First-principles data

| Compound | Space group | Case | experimental value | Theory | Remark | Result |
|---|---|---|---|---|---|---|
| ordered In0.5Al0.5P0.5Sb0.5 | P3m1, #156 | -2% (11-20) biaxial strain | - | PBE | - | density of states within about 0.2 eV of the Fermi level 0.082 states/eV per atom; energy relative to the unstrained cell 6.871 meV/atom; mean in-plane stress, positive in tension -1.991 GPa |
| Mo2GeC | P-4m2, #115 | - | - | SCAN | - | density of states within about 0.2 eV of the Fermi level 0.594 states/eV per atom; mean Fermi velocity 3.955 10⁵ m/s |
| GeGa2Te4 | I-4m2, #119 | - | - | LDA | - | density of states within about 0.2 eV of the Fermi level 0.558 states/eV per atom |
| PdNi3Ge4 | Pm, #6 | +3% [010] uniaxial strain, lateral dimensions fixed | - | optB88-vdW | - | density of states within about 0.2 eV of the Fermi level 0.358 states/eV per atom |
| Pt3Pd3GeSi2 | P-62m, #189 | +3.6% (0001) biaxial strain | - | PBEsol | - | density of states within about 0.2 eV of the Fermi level 0.183 states/eV per atom |
| KIn2CSb | P4mm, #99 | - | - | PBE | doubtful | density of states within about 0.2 eV of the Fermi level 0.319 states/eV per atom |
| Sn2HfRuO6 | Fm-3m, #225 | at the lattice parameters of Pb2HfRuO6 | - | PBEsol | - | density of states within about 0.2 eV of the Fermi level 0.576 states/eV per atom |
| TaWO4 | Cmmm, #65 | - | - | r²SCAN | - | density of states within about 0.2 eV of the Fermi level 0.450 states/eV per atom |
| PbSi4CGe4 | Imm2, #44 | (001) biaxial strain, ε∥ = +3%, ε⊥ = 0 | - | PBE | doubtful | density of states within about 0.2 eV of the Fermi level 0.107 states/eV per atom |
| D019 Fe3Sn | - | +1% (0001) biaxial strain | unstrained Fe3Sn (P63/mmc): ordered moment = 2.27 μB (single crystal, for Fe, 2 K, SQUID saturation magnetisation per Fe) | PBE | - | density of states within about 0.2 eV of the Fermi level 0.605 states/eV per atom; spin polarisation near the Fermi level -2.59 %; largest spin moment on one atom 2.372 μB; energy relative to the unstrained cell 1.332 meV/atom; mean in-plane stress, positive in tension 1.654 GPa |
| Hf2Zr2C3N | R-3m | -2.4% biaxial strain in the (0001) plane | - | PBEsol | - | density of states within about 0.2 eV of the Fermi level 0.182 states/eV per atom; energy relative to the unstrained cell 25.86 meV/atom; mean in-plane stress, positive in tension -14.35 GPa |
| Mg2CuCd | Fm-3m, #225 | - | - | PBE | - | density of states within about 0.2 eV of the Fermi level 0.285 states/eV per atom; mean Fermi velocity 12.15 10⁵ m/s |
| InAlAsSb | R3m | +6.75% shear strain between [0001] and [11-20] | - | revPBE | doubtful | density of states within about 0.2 eV of the Fermi level 0.028 states/eV per atom |
| Mn3RhN | Pm-3m, #221 | +2.4% (001) biaxial strain | - | PBEsol | doubtful | density of states within about 0.2 eV of the Fermi level 1.363 states/eV per atom; energy relative to the unstrained cell 23.44 meV/atom; mean in-plane stress, positive in tension 14.82 GPa |
| CuSiC | F-43m, #216 | - | - | LDA | - | density of states within about 0.2 eV of the Fermi level 0.475 states/eV per atom; mean Fermi velocity 6.302 10⁵ m/s |
| AgPdNi2Si4 | Pm, #6 | - | - | BLYP | - | density of states within about 0.2 eV of the Fermi level 0.376 states/eV per atom |
| Hg2BiBr | R-3m, #166 | at a pressure of 2 GPa | - | LDA | - | density of states within about 0.2 eV of the Fermi level 0.427 states/eV per atom; mean Fermi velocity 7.051 10⁵ m/s |
| La2RuAlO6 | I4/m, #87 | uniaxial strain ε = +2.4% along [001] | - | AM05 | - | density of states within about 0.2 eV of the Fermi level 0.466 states/eV per atom; spin polarisation near the Fermi level -86.29 %; largest spin moment on one atom 0.701 μB |
| RuO2 | P42/mnm, #136 | - | - | LDA | - | density of states within about 0.2 eV of the Fermi level 0.574 states/eV per atom |
| rock-salt TaC | - | - | - | WC | - | density of states within about 0.2 eV of the Fermi level 0.312 states/eV per atom; mean Fermi velocity 9.618 10⁵ m/s |
| TiLuO3 | P3m1, #156 | at a pressure of 5 GPa | - | PBE | - | density of states within about 0.2 eV of the Fermi level 0.407 states/eV per atom; spin polarisation near the Fermi level 96.99 %; largest spin moment on one atom 0.875 μB |
| AgCuNiSn | F-43m, #216 | - | - | PBE | - | density of states within about 0.2 eV of the Fermi level 0.416 states/eV per atom; mean Fermi velocity 8.016 10⁵ m/s |
| Ti6BSi2 | P-62m | +2% biaxial strain in the (0001) plane | - | r²SCAN | - | density of states within about 0.2 eV of the Fermi level 0.565 states/eV per atom |
| ZrTiS4 | I-4m2 | - | - | PBE | doubtful | density of states within about 0.2 eV of the Fermi level 0.084 states/eV per atom |